C54 TiSi2 (Fddd): theory against experiment

Thermal expansion at 300 K
- calculated, PET-OMAD-S (machine-learned potential): 10.41 10⁻⁶/K
- calculated, DFT (PBEsol): 8.883 10⁻⁶/K
- calculated, DFT (r2SCAN): 9.6 10⁻⁶/K
- expt.: 10.5 10⁻⁶/K (293 to 1343 K)
- expt.: 10.4 10⁻⁶/K (orthorhombic)

Volume
- calculated, PBE+D3: 13.56 Å³/atom
- calculated, PW91: 14.26 Å³/atom
- calculated, DFT (r2SCAN): 13.97 Å³/atom
- calculated, hybrid DFT (HSE06): 13.87 Å³/atom
- calculated, PBE0: 13.81 Å³/atom
- calculated, optB88-vdW: 14.37 Å³/atom
- calculated, PET-OMATPES (a learned potential that was trained on r2SCAN), at its own relaxed structure and not DFT's: 13.99 Å³/atom
- calculated, SCAN: 13.95 Å³/atom
- calculated, OFR2: 13.89 Å³/atom
- calculated, DFT (PBE): 14.17 Å³/atom
- calculated, vdW-DF-cx: 13.96 Å³/atom
- calculated, SevenNet-l3i5 (machine-learned potential): 14.17 Å³/atom
- calculated, DFT-LDA: 13.54 Å³/atom
- calculated, vdW-DF2: 15.09 Å³/atom
- expt.: 14.14 Å³/atom (diffraction)

Transverse speed of sound
- calculated, PET-OMat-S (machine-learned potential): 5.063 km/s
- calculated, PET-OMAD-S (machine-learned potential): 4.937 km/s
- calculated, DFT (PBEsol): 5.369 km/s
- calculated, DFT (r2SCAN): 5.44 km/s
- expt.: 5.34 km/s (at room temperature, from the elastic constants, on a single crystal)
- expt.: 5.345 km/s (single crystal, Hill average of Nakamura's measured single-crystal elastic constants)

Bulk modulus
- calculated, rVV10: 136 GPa
- calculated, B3LYP: 135 GPa
- calculated, rev-vdW-DF2: 143 GPa
- calculated, MS2: 151 GPa
- calculated, DFT-LDA: 160 GPa
- calculated, DFT (PBE): 142 GPa
- calculated, DFT (PBEsol): 153.4 GPa
- calculated, BEEF-vdW: 147 GPa
- calculated, revTPSS: 157 GPa
- calculated, optB86b-vdW: 144 GPa
- calculated, vdW-DF-cx: 148 GPa
- calculated, PET-OMAD-S (machine-learned potential): 138.2 GPa
- calculated, DFT (r2SCAN): 149 GPa
- calculated, PBE+D3: 157 GPa
- expt.: 148.9 GPa (single crystal, Hill average of Nakamura's measured elastic constants)

Debye temperature
- calculated, PET-OMAD-S (machine-learned potential): 677 K
- calculated, DFT (PBEsol): 735 K
- calculated, DFT (r2SCAN): 741 K
- calculated, PET-OMat-S (machine-learned potential): 687.5 K
- expt.: 727 K (single crystal, from elastic constants, Hill average of Nakamura's measured single-crystal elastic constants)

Density
- calculated, DFT (r2SCAN): 4.12 g/cm³
- calculated, rev-vdW-DF2: 4.08 g/cm³
- calculated, DFT (PBE): 4.064 g/cm³
- calculated, DFT (PBEsol): 4.175 g/cm³
- calculated, DFT-LDA: 4.248 g/cm³
- calculated, revTPSS: 4.18 g/cm³
- expt.: 4.13 g/cm³ (pycnometry)
- expt.: 4 g/cm³ (300 K)
- expt.: 4.04 g/cm³ (C54)